{"compound": "PdPt₅Ag₂", "space_group": "P2/m", "method": "LDA", "mean density of states in a window of roughly ±0.4 eV centred on E_F [states/eV per atom]": 1.178}
{"compound": "KNa₃N₄Cl₂", "space_group": "Cm", "method": "LDA", "formation energy from the elements [eV per atom]": -0.96}
{"compound": "MgLaGe₂", "space_group": "P4/mmm", "method": "HSE06", "atomic volume [Å³/atom]": 22.8}
{"compound": "L12 TaCo3", "space_group": "Pm-3m", "system": "+1.5% biaxial strain in the (001) plane, other dimensions held", "method": "HSE06", "remark": "without LO-TO splitting", "highest-frequency Γ mode without LO–TO splitting [cm-1]": 296}
{"compound": "Ga4BAs5", "space_group": "I-4m2", "method": "MGGAC", "directional harmonic mean hole mass ⟨1/m_h*⟩⁻¹ [mₑ]": 0.215}
{"compound": "LiSrSb", "space_group": "P4/nmm", "method": "PET-OMat-S (machine-learned potential)", "remark": "without LO-TO splitting", "highest-frequency Γ mode without LO–TO splitting [cm-1]": 348}
{"compound": "MnCr2Se4", "space_group": "P-1", "method": "LDA", "remark": "doubtful: it includes the strain energy of another functional's geometry", "formation energy from the elements [eV per atom]": -0.46}
{"compound": "LiSbTe₂", "space_group": "P4mm", "method": "PET-OMat-S+D3(BJ) (machine-learned potential)", "formation energy from the elements [eV per atom]": -0.43}
{"compound": "RbHg₂InSe₄", "space_group": "I222", "method": "PBEsol", "elastic Debye temperature θ_D [K]": 130.1}
{"compound": "Au₃Pd₂", "space_group": "I4/mmm", "method": "r2SCAN", "remark": "doubtful", "mean density of states in a window of roughly ±0.2 eV centred on E_F [states/eV per atom]": 0.424}
{"compound": "Ca₂Zn₂AsS₂Cl", "space_group": "Imm2", "method": "OFR2", "directional harmonic mean hole mass ⟨1/m_h*⟩⁻¹ [mₑ]": 0.831}
{"compound": "Ba₂ScAuO₄", "space_group": "P4/mmm", "system": "cell parameters taken from Ba₂ScAgO₄", "method": "SCAN+rVV10", "theoretical minimum vertical band gap [eV]": 2.270}
{"compound": "MgBePb₂As₄", "space_group": "I4̄", "method": "r2SCAN", "remark": "without LO-TO splitting", "highest-frequency Γ mode without LO–TO splitting [cm-1]": 487}
{"compound": "Mo₂Ni", "space_group": "I4/mcm", "system": "cell parameters taken from Ta₂Ni", "method": "rVV10", "mean density of states in a window of roughly ±0.2 eV centred on E_F [states/eV per atom]": 1.242}
{"compound": "TaNbGe", "space_group": "I4mm", "system": "on the lattice of TaNbSn", "method": "PBEsol", "ab-plane electron-phonon resistivity at 300 K [uOhm cm]": 44.05, "phonon-limited resistivity along the c axis at 300 K [uOhm cm]": 25.97, "electron-phonon interaction constant lambda": 0.510, "electronic MFP λ_e (T = 300 K) [nm]": 4.264}
{"compound": "CaSn₂O₅", "space_group": "C2/c", "method": "SevenNet-l3i5 (machine-learned potential)", "formation energy from the elements [eV per atom]": -1.93}
{"compound": "TeS₃", "space_group": "R3̄c", "method": "HSE06", "atomic volume [Å³/atom]": 20.7}
{"compound": "NbV3C4", "space_group": "Pmm2", "method": "PET-OMat-S (machine-learned potential)", "atomic volume [Å³/atom]": 12.2}
{"compound": "orthorhombic Cu₃Ge", "method": "PBEsol+D3(BJ)", "mean density of states in a window of roughly ±0.2 eV centred on E_F [states/eV per atom]": 0.276}
{"compound": "K₂CaH₃F", "space_group": "Immm", "system": "+0.5% biaxial strain parallel to (001)", "method": "HSE06", "theoretical VBM–CBM gap [eV]": 4.42}
{"compound": "ordered Sn₀.₅Ge₀.₅", "space_group": "F4̄3m", "method": "SOGGA", "mean density of states in a window of roughly ±0.4 eV centred on E_F [states/eV per atom]": 0.062, "ΔH_mix from the Fd3̄m end members Ge and Sn [meV per atom]": 30.69}
{"compound": "cubic perovskite RbTaO₃", "experiment": "a = 4.041 Å (300 K, synchrotron powder XRD)", "method": "r2SCAN", "ρ_calc [g cm⁻³]": 7.962, "mean nearest-neighbour distance [angstrom]": 2.183, "a-axis lattice constant [angstrom]": 4.033, "⟨d_NN⟩ (Rb site, 12-fold coordination) [angstrom]": 2.851}
{"compound": "CdZn3SSe3", "space_group": "P3m1", "method": "WC", "remark": "doubtful: it includes the strain energy of another functional's geometry", "formation energy from the elements [eV per atom]": -0.64}
{"compound": "NaGaSi", "space_group": "P4/nmm", "method": "PBEsol", "formation energy from the elements [eV per atom]": -0.05}
{"compound": "Cs₄Cu₄TeSe₃", "space_group": "Cm", "method": "MACE-MPA-0 (machine-learned potential)", "formation energy from the elements [eV per atom]": -0.71}
{"compound": "Al2B5N6P", "space_group": "R3m", "method": "PBEsol", "remark": "without LO-TO splitting", "highest-frequency Γ mode without LO–TO splitting [cm-1]": 1182}
{"compound": "Y₄Se₃SCl₄", "space_group": "Fmm2", "system": "applied [100]–[001] shear of +0.75%", "method": "r²SCAN+D3(BJ)-ATM", "E(ε) − E(0) [meV per atom]": 0.035, "shear stress [GPa]": 0.052}
{"compound": "ordered Sn₀.₂Ge₀.₈", "space_group": "R3m", "system": "+0.8% [0001] uniaxial strain", "method": "HSE06", "mean density of states in a window of roughly ±0.2 eV centred on E_F [states/eV per atom]": 0.020, "E(ε) − E(0) [meV per atom]": 0.669, "stress along the uniaxial loading direction (positive for tension) [GPa]": 1.043}
{"compound": "In₃Ga₂As₂Bi₃", "space_group": "R3m", "method": "PET-MAD-S 1.6+D3(BJ) (machine-learned potential)", "B_0 [GPa]": 46}
{"compound": "RuCuNiAl₃", "space_group": "P3m1", "method": "PBEsol", "atomic volume [Å³/atom]": 12.6}
{"compound": "Zr₅MoN₆", "space_group": "P6̄m2", "method": "SevenNet-l3i5 (machine-learned potential)", "formation energy from the elements [eV per atom]": -1.42}
{"compound": "Cd₂Hg₂Se₂STe", "space_group": "Pm", "method": "PBEsol", "B_0 [GPa]": 50}